First-principles data

compound, space group, system, experiment, functional, result
AuAlS2, No. 140, cell parameters taken from InAlS2, -, DFT-PBEsol, average DOS within approximately ±0.2 eV of the Fermi level 0.223 states/eV per atom
NbPd6Sn, P4/mmm, -, -, hybrid DFT (HSE06), average DOS within approximately ±0.2 eV of the Fermi level 0.428 states/eV per atom
YPd2As2, No. 164, cell parameters taken from YCu2As2, -, HISS+SOC, average DOS within approximately ±0.2 eV of the Fermi level 0.458 states/eV per atom
IrRe3, No. 221, -, -, MS2, average DOS within approximately ±0.2 eV of the Fermi level 0.726 states/eV per atom; Fermi-surface average of v_F 5.635 10⁵ m/s
LaYP2, No. 123, -, -, DFT (LDA), average DOS within approximately ±0.2 eV of the Fermi level 0.119 states/eV per atom
Mg2Pd3Sb, No. 164, -, -, hybrid DFT (HSE06), average DOS within approximately ±0.2 eV of the Fermi level 0.289 states/eV per atom
NbHf2SiC4, P3m1, -, -, HISS, average DOS within approximately ±0.2 eV of the Fermi level 0.381 states/eV per atom
MoB3, No. 166, -, -, DFT-PBEsol, average DOS within approximately ±0.2 eV of the Fermi level 0.120 states/eV per atom
EuRhGa, P4/nmm, -, -, DFT (r2SCAN), average DOS within approximately ±0.2 eV of the Fermi level 0.970 states/eV per atom; spin polarization near the Fermi level 82.02 %; Hill shear modulus 29.85 GPa; isotropic Young's modulus in the Voigt–Reuss–Hill (VRH) scheme 75.62 GPa; C11 108.3 GPa; C12 43.85 GPa
ZrCuGe, No. 189, -, -, DFT (r2SCAN), average DOS within approximately ±0.2 eV of the Fermi level 0.555 states/eV per atom
Mn2FeSn, No. 216, -, -, HSE03, average DOS within approximately ±0.2 eV of the Fermi level 0.523 states/eV per atom; spin polarization near the Fermi level -67.29 %; largest local magnetic moment (spin contribution) 4.266 Bohr magnetons
MgYInCu, No. 216, -, -, DFT-PBEsol, average DOS within approximately ±0.2 eV of the Fermi level 0.350 states/eV per atom; Fermi-surface average of v_F 7.441 10⁵ m/s; Hill shear modulus 27.99 GPa; isotropic Young's modulus in the Voigt–Reuss–Hill (VRH) scheme 73.86 GPa; C11 89.95 GPa; C12 57.24 GPa
delta′-NbN, -, "+1.6% [0001] uniaxial strain, lateral dimensions fixed", "NbN (Fm-3m): plasma energy 10.6 eV (film, ellipsometry), plasma energy 8.89 eV (film, Drude-Lorentz fit to a published dielectric function)", DFT (r2SCAN), "average DOS within approximately ±0.2 eV of the Fermi level 0.183 states/eV per atom; Fermi-surface average of v_F 4.148 10⁵ m/s; direction-averaged Drude plasma frequency 2.829 eV; bare in-plane plasma frequency ω_p,ab 2.659 eV; unscreened plasma frequency along c 3.140 eV; orientationally averaged ρλ figure of merit 28.15 10⁻¹⁶ Ω m²"
LaCuAl3, I4mm, -, -, optB88-vdW, average DOS within approximately ±0.2 eV of the Fermi level 0.296 states/eV per atom
Y2IrRh, No. 225, -, -, vdW-DF-cx, average DOS within approximately ±0.2 eV of the Fermi level 0.431 states/eV per atom; Fermi-surface average of v_F 4.585 10⁵ m/s
gamma-SrRh2As2, -, -, -, DFT-PBEsol, average DOS within approximately ±0.2 eV of the Fermi level 0.630 states/eV per atom